First-principles data

Measurements on Ba2BiTaO6 (R-3) find a band gap of 3.2 eV (film, 40 nm, optical absorption). We ran DD-RSH-CAM on Ba2BiTaO6 (space group R-3) and found that its theoretical largest gap near E_F is 4.318 eV and its theoretical E_gap (HOMO-LUMO) is 4.318 eV.

We ran r²SCAN on Co2 In3(0001) surface (space group P3̄m1) (10.5 Å thick layer) and found that its theoretical bandgap is 0.00 eV.

We ran GGA-PBEsol on Co1 Fe2(110) surface (space group I4/mmm) (5.9 Å thick layer) and found that its workfunction is 4.96 eV.

We ran HSE on Co2 La1(112̄0) surface (space group P6/mmm) (5.8 Å thick layer) (remark: doubtful) and found that its workfunction is 2.84 eV.

When Cr3 Mo1 Rh4 (space group I4/mmm) is calculated with GGA-PBEsol (remark: not the ground state), the lattice parameter along the a axis is 3.731 Å, the cell length c is 14.85 Å, the density is 10.67 g/cm3, the average nearest-neighbour interatomic distance is 2.593 Å and the shortest nearest-neighbor distance is 2.577 Å.

When a Ga-for-Pb substitution (next to 3 S and 3 Te) in Pb7 S2 Te5 (space group P1̄) (site fraction 1/14) is calculated with PET-MAD-S 1.6 (machine-learned potential), the energy of substitution is 0.86 eV.

We ran HSE on Ge2 La1 Pd1 Si1(100) surface (space group I4mm) (4.4 Å thick layer) (remark: doubtful) and found that its mean density of states in a window of roughly ±0.2 eV centred on E_F is 0.398 states/eV per atom.

We ran r²SCAN on Mo1 Nb1 W3(010) surface (space group Fmm2) (6.7 Å thick layer) and found that its mean density of states in a window of roughly ±0.2 eV centred on E_F is 0.929 states/eV per atom.

When ordered In₀.₂Al₀.₈Sb (space group Imm2) is calculated with r2SCAN+D4, the strong-absorption edge at α = 10 × 10⁴ cm⁻¹ is 2.224 eV, the spectral reflectance at 589 nm is 38.74 %, the real refractive index (589 nm) is 4.279, the k at 589 nm is 0.266, the real refractive index (193 nm) is 0.830 and the k at 193 nm is 2.265.

We ran r2SCAN+D3(BJ)-ATM on a neutral Sb vacancy in As1 B4 P2 Sb1 (space group R3m) (72 atoms per supercell, pure elements as reference) (remark: doubtful: it includes the strain energy of another functional's geometry) and found that its defect formation energy is 3.11 eV.

When a neutral Nb vacancy (next to 8 Nb) in Nb5 W1 (space group Cmmm) (in the tungsten-rich limit, using a cell of 24 atoms) is calculated with r2SCAN+SOC, the defect formation energy is 2.93 eV.

When the (100) surface of PdCu5 (space group Cmmm) (3.7 Å film) is calculated with GGA-PBEsol, the workfunction is 4.92 eV.

We ran PET-OMat-S (machine-learned potential) on Fe2 Pt3 (space group Fdd2) (remark: without LO-TO splitting) and found that its highest phonon wavenumber at q = 0 (without LO–TO splitting) is 221 cm-1.

When Ag1 Hf1 Zr4(110) surface (space group P4/mmm) (6.6 Å thick layer) is calculated with HISS, the mean density of states in a window of roughly ±0.2 eV centred on E_F is 1.042 states/eV per atom.

When TaTiCo4Al10 (space group C2/m) is calculated with GGA-PBEsol, the atomic volume is 13.8 Å³/atom.

We ran MACE-MPA-0 (machine-learned potential) on an Ag-for-Ru substitution (next to 11 Cu and 1 Ru) in Cu8 Ru3 (space group C2/m) (site fraction 1/9) and found that its energy of substitution is -0.46 eV.